With SOGGA, we obtain for NbNi3Ge2 (P63/mmc) a formation energy of -0.46 eV per atom.
Calculations on ditantalum silicide (I4/mcm) (ε_[110] = +2.4%, uniaxial) with DFT-r2SCAN yield a lattice constant a of 6.229 Å, a lattice constant c of 5.012 Å, a density of 13.33 g/cm³, a mean distance to the nearest neighbour of 2.599 Å, a shortest distance from Si to its first shell of neighbours of 2.506 Å and a longest distance from Si to its first shell of neighbours of 2.666 Å. Experiment gives unstrained Ta2Si (C16, I4/mcm) a density of 13.5 g/cm³ (calculated from lattice constants). Experiment gives unstrained Ta2Si (CuAl2 type, I4/mcm) a = 6.157, c = 5.04 Å.
Calculations on LuAlH6 (R-3m) (external pressure of 6 GPa) with r²SCAN+D4 (remark: doubtful) yield a hole mass (harmonic mean over directions) of 0.449 m_e.
Calculations on Ba6SnO8 (Fm-3m) (on the lattice of Sr6SnO8) with DFT-r2SCAN yield a bulk modulus of 164 GPa.
With DFT-PBEsol, we obtain for TiCu2Al (P63/mmc) a volume of 13.7 Å³ per atom. In experiments on TiCu2Al (Fm-3m), the volume is 13.66 Å³/atom (diffraction).
With PBEsol+U, we obtain for plutonium(III) oxide (P-3m1) (ε_[11-20] = +3.6%, uniaxial) a largest spin moment on one atom of 5.089 μB. Experimentally, unstrained Pu2O3 (P-3m1) has an ordered moment of 0.6 μB (powder, for Pu, neutron diffraction below the Neel temperature of 19 K).
Calculations on SrMgCu4Sn2 (R-3m) with DFT-r2SCAN yield a density of 6.566 g/cm³, a mean distance to the nearest neighbour of 2.667 Å, a lattice constant a of 4.417 Å, a lattice constant c of 27.10 Å and a mean distance from the Cu site to its first shell of neighbours of 2.825 Å.
Calculations on Sn2PtS3Se3 (P3m1) (ε_[1-100] = +0.5%, uniaxial) with HSE06+D3 yield a lattice constant a of 3.699 Å, a lattice constant c of 17.70 Å, a density of 6.078 g/cm³, a mean distance to the nearest neighbour of 2.548 Å, a shortest distance from Se to its first shell of neighbours of 2.481 Å and a longest distance from Se to its first shell of neighbours of 2.670 Å.
Calculations on Co3Cu (P-6m2) with mBEEF yield a density of states within about 0.2 eV of the Fermi level of 0.796 states/eV per atom, a mean Fermi velocity of 3.275 10⁵ m/s, a spin polarisation near the Fermi level of -65.46 % and a largest spin moment on one atom of 1.810 μB.
With rVV10, we obtain for Sn4Ta4TeSe3 (I4mm) (-2% (001) biaxial strain) a volume of 23.6 Å³ per atom.
With DFT (LDA), we obtain for Ru2IrCo3Ni2 (Pmmm) (-0.75% (001) biaxial strain) a density of states within about 0.2 eV of the Fermi level of 1.393 states/eV per atom, a spin polarisation near the Fermi level of -12.99 % and a largest spin moment on one atom of 1.271 μB.
With DFT (LDA), we obtain for MgRh6Ni (C2/m) a largest spin moment on one atom of 0.000 μB.
With DFT (LDA), we obtain for NaInSb (P1) a volume of 29.2 Å³ per atom.
Calculations on BaRh3Sn2 (P6/mmm) (-2% (11-20) biaxial strain) with DFT-PBEsol yield a computed band gap of 0.00 eV.
With SCAN, we obtain for BaLaAlO4 (I4mm) (with the lattice vectors of BaLaFeO4) a computed band gap of 3.54 eV.
Calculations on SrCaNI (P-3m1) (ordered, space group P3m1, 50% unlike pairs) with PBEsol+D3 (remark: doubtful: it includes the strain energy of another functional's geometry) yield an energy relative to the P63mc order of 0.544 meV/atom.